PBEsol gives SnSi5 (space group P3m1) (+1.2% biaxial strain in the (0001) plane) an atomic volume of 22.6 Å3/atom.
PET-OMat-S (machine-learned potential) predicts that BaMnSn$_2$ (space group I4/mmm) has an atomic volume of 31.7 Å3/atom.
Measurements on SbO2 (Pna21) find a volume of 12.83 Å³/atom (diffraction). LAK gives SbO2 (space group Fm-3m) an atomic volume of 12.2 Å3/atom.
LDA gives BeMg$_3$Hg$_3$S$_7$ (space group R3m) (+1% biaxial strain in the (0001) plane) an atomic volume of 22.2 Å3/atom.
PBEsol gives In3Ga3N4Sb2 (space group Cm) an atomic volume of 17.7 Å3/atom.
PET-OMat-S (machine-learned potential) gives PbZnHgTe$_3$ (space group Imm2) an atomic volume of 37.8 Å3/atom.
PBEsol gives Hf$_2$Nb$_3$N$_5$ (space group I4/mmm) an atomic volume of 10.9 Å3/atom.
Stillinger-Weber (force field) predicts that Zn4SSeTe2 (space group P3m1) has an atomic volume of 24.9 Å3/atom.
PET-MAD-S 1.6+D3(BJ) (machine-learned potential) predicts that SiGe5N8 (space group Pm) has an atomic volume of 11.9 Å3/atom.
PBEsol predicts that HfNbTi2Si4 (space group Pmmm) (-1% biaxial strain in the (001) plane) has an atomic volume of 15.1 Å3/atom.
SevenNet-0 (machine-learned potential) predicts that ordered Mg$_{0.5}$Zn$_{0.5}$O (space group R$\bar{3}$m) (-4.5% biaxial strain in the (0001) plane) has an atomic volume of 9.3 Å3/atom.
Experiment gives unstrained NaHZnP2O7 (P-1) a volume of 10.75 Å³/atom (diffraction). SevenNet-l3i5 (machine-learned potential) gives NaHZnP2O7 (space group P-1) (-3% uniaxial strain along [100]) an atomic volume of 11.3 Å3/atom.
Experiment gives Al2O3 (R-3c) a volume of 8.49 Å³/atom (298 K, diffraction). r2SCAN gives Al2O3 (space group Pbcn) an atomic volume of 8.3 Å3/atom.
MACE-MPA-0 (machine-learned potential) predicts that double perovskite Ba$_2$ZnMoO$_6$ has an atomic volume of 13.9 Å3/atom.
PBEsol predicts that KPb$_2$PCl$_2$ (space group P$\bar{6}$m2) (at 2 GPa) has an atomic volume of 26.7 Å3/atom.
PBE+D3(BJ) gives cubic RbCdF3 (space group Pm-3m) an atomic volume of 17.9 Å3/atom.